DFT results

We ran vdW-DF2 on Na$_{3}$Li(SO$_{4}$)$_{2}$·6H$_{2}$O (R3c) and found that its isotropic shear modulus is 15.8 GPa, its isotropic Young's modulus is 40.8 GPa, its isotropic Poisson's ratio is 0.292, its elastic constant C11 is 55.5 GPa, its elastic constant C12 is 22.3 GPa and its elastic constant C13 is 20.2 GPa.
When 2H-tin(IV) sulfide (P$\bar{3}$m1) is calculated with vdW-DF-cx, the isotropic shear modulus is 21.9 GPa, the isotropic Young's modulus is 54.0 GPa, the isotropic Poisson's ratio is 0.231, the elastic constant C11 is 125 GPa, the elastic constant C12 is 32.5 GPa and the elastic constant C13 is 12.3 GPa.
We ran PBE0 on CeNiC$_{2}$ (Amm2) and found that its isotropic shear modulus is 93.7 GPa, its isotropic Young's modulus is 232 GPa, its isotropic Poisson's ratio is 0.239, its elastic constant C11 is 210 GPa, its elastic constant C12 is 80.8 GPa and its elastic constant C13 is 78.3 GPa.
We ran DFT (r2SCAN) on NZP-type RbTi$_{2}$(PO$_{4}$)$_{3}$ and found that its isotropic shear modulus is 62.7 GPa, its isotropic Young's modulus is 161 GPa, its isotropic Poisson's ratio is 0.288, its elastic constant C12 is 71.2 GPa and its elastic constant C66 is 53.6 GPa.
We ran vdW-DF-cx on AlTi$_{4}$N$_{3}$ (P6$_{3}$/mmc) and found that its isotropic shear modulus is 160 GPa, its isotropic Young's modulus is 382 GPa, its isotropic Poisson's ratio is 0.197, its elastic constant C11 is 427 GPa, its elastic constant C12 is 108 GPa and its elastic constant C13 is 110 GPa. In the lab, it shows a shear modulus of 127 GPa, a Young's modulus of 310 GPa (polycrystal, 295 K, ultrasonic pulse-echo) and a Poisson's ratio of 0.22 (polycrystal, 295 K, ultrasonic pulse-echo).
When V2AlC MAX phase (P63/mmc) is calculated with revPBE, the isotropic shear modulus is 129 GPa, the isotropic Young's modulus is 308 GPa, the isotropic Poisson's ratio is 0.191, the elastic constant C11 is 328 GPa, the elastic constant C12 is 69.3 GPa and the elastic constant C13 is 97.0 GPa. Experimentally, it has a shear modulus of 116 GPa, a Young's modulus of 277 GPa (polycrystal, sound velocity) and a Poisson's ratio of 0.2 (211 MAX phase).
When GGG (Ia$\bar{3}$d) is calculated with B3LYP, the isotropic shear modulus is 85.4 GPa, the isotropic Young's modulus is 218 GPa, the isotropic Poisson's ratio is 0.275, the elastic constant C11 is 268 GPa, the elastic constant C12 is 108 GPa and the elastic constant C13 is 108 GPa. Experiment gives it a shear modulus of 88.41 GPa (garnet, single crystal, 293 K, Hill average of single-crystal constants, adiabatic, ultrasonic pulse), a Young's modulus of 226.2 GPa (garnet, 298 K, Hill average of single-crystal stiffnesses), a Poisson's ratio of 0.28 (garnet, single crystal, average from measured elastic constants, Brillouin scattering), a C11 of 285.9 GPa (garnet, single crystal, 293 K, sample labelled [110]) and a C12 of 114.9 GPa (ultrasonic velocities).
When copper is calculated with PBE+D3, the isotropic shear modulus is 62.8 GPa, the isotropic Young's modulus is 167 GPa, the isotropic Poisson's ratio is 0.333, the elastic constant C11 is 210 GPa, the elastic constant C12 is 146 GPa and the elastic constant C13 is 146 GPa. Measurements on Cu (Fm-3m) find a shear modulus of 48.3 GPa (293 K, isotropic aggregate), a Young's modulus of 117 GPa (bulk material), a Poisson's ratio of 0.33 (fcc, polycrystal), a C11 of 168.3 GPa (single crystal, 298 K) and a C12 of 121.4 GPa (cubic, single crystal, 298 K).
When B2 LaAg is calculated with revPBE, the isotropic shear modulus is 14.8 GPa, the isotropic Young's modulus is 40.2 GPa, the isotropic Poisson's ratio is 0.356, the elastic constant C11 is 58.3 GPa, the elastic constant C12 is 40.6 GPa and the elastic constant C13 is 40.6 GPa. Measurements on it find a C11 of 60.3 GPa (270 K, elastic constant measurement) and a C12 of 43.2 GPa (270 K, elastic constant measurement).
We ran r²SCAN+D4 on galena (lead sulphide) (Fm$\bar{3}$m) and found that its isotropic shear modulus is 33.0 GPa, its isotropic Young's modulus is 83.4 GPa, its isotropic Poisson's ratio is 0.264, its elastic constant C11 is 144 GPa, its elastic constant C12 is 16.3 GPa and its elastic constant C13 is 16.3 GPa. Measurements on it find a shear modulus of 27.9 GPa (isotropic average of measured elastic constants), a Young's modulus of 83.3 GPa (galena), a Poisson's ratio of 0.28 (rock salt, ultrasonic sound velocity), a C11 of 127 GPa (galena, single crystal, 298 K) and a C12 of 29.8 GPa (cubic).
When α-silver gallate is calculated with vdW-DF3-opt2, the isotropic shear modulus is 47.6 GPa, the isotropic Young's modulus is 129 GPa, the isotropic Poisson's ratio is 0.354, the elastic constant C11 is 236 GPa, the elastic constant C12 is 85.4 GPa and the elastic constant C13 is 75.8 GPa.
We ran LAK on Ta4AlC3 (P63/mmc) and found that its isotropic shear modulus is 160 GPa, its isotropic Young's modulus is 394 GPa, its isotropic Poisson's ratio is 0.233, its elastic constant C11 is 459 GPa, its elastic constant C12 is 157 GPa and its elastic constant C13 is 148 GPa. Measurements on Ta4AlC3 (P63/mmc) find a shear modulus of 132 GPa, a Young's modulus of 324 GPa (β, 413 MAX phase) and a Poisson's ratio of 0.23 (β).
When zirconium tungstate (P2$_{1}$3) is calculated with PBE+U, the isotropic shear modulus is 31.0 GPa, the isotropic Young's modulus is 83.5 GPa, the isotropic Poisson's ratio is 0.348, the elastic constant C11 is 143 GPa, the elastic constant C12 is 66.0 GPa and the elastic constant C13 is 66.0 GPa. In experiments on ZrW2O8 (P213), the C11 is 127.6 GPa (alpha, cubic, single crystal, 300 K, pulse-echo ultrasound) and the C12 is 75.5 GPa (0 K, resonant ultrasound).
When HoMnO3 (P63cm) is calculated with rVV10, the isotropic shear modulus is 71.7 GPa, the isotropic Young's modulus is 187 GPa, the isotropic Poisson's ratio is 0.304, the elastic constant C11 is 217 GPa, the elastic constant C12 is 106 GPa and the elastic constant C13 is 125 GPa.
When rubidium tetrachlorocuprate(II) (Cmce) is calculated with BEEF-vdW, the isotropic shear modulus is 6.92 GPa, the isotropic Young's modulus is 17.8 GPa, the isotropic Poisson's ratio is 0.285, the elastic constant C11 is 33.6 GPa, the elastic constant C12 is 9.3 GPa and the elastic constant C13 is 9.2 GPa.
When NaBrO3 (P213) is calculated with r²SCAN0, the isotropic shear modulus is 19.8 GPa, the isotropic Young's modulus is 49.8 GPa, the isotropic Poisson's ratio is 0.255, the elastic constant C11 is 64.4 GPa, the elastic constant C12 is 18.6 GPa and the elastic constant C13 is 18.6 GPa. When it is measured, the shear modulus is 16.69 GPa (cubic, single crystal, 300 K, Hill average of single-crystal constants, adiabatic, ultrasonic pulse), the Poisson's ratio is 0.265 (cubic, single crystal, 298 K, Hill average of single-crystal constants, adiabatic, ultrasonic pulse), the C11 is 54.78 GPa (single crystal) and the C12 is 17 GPa (single crystal, 298 K, ultrasonic).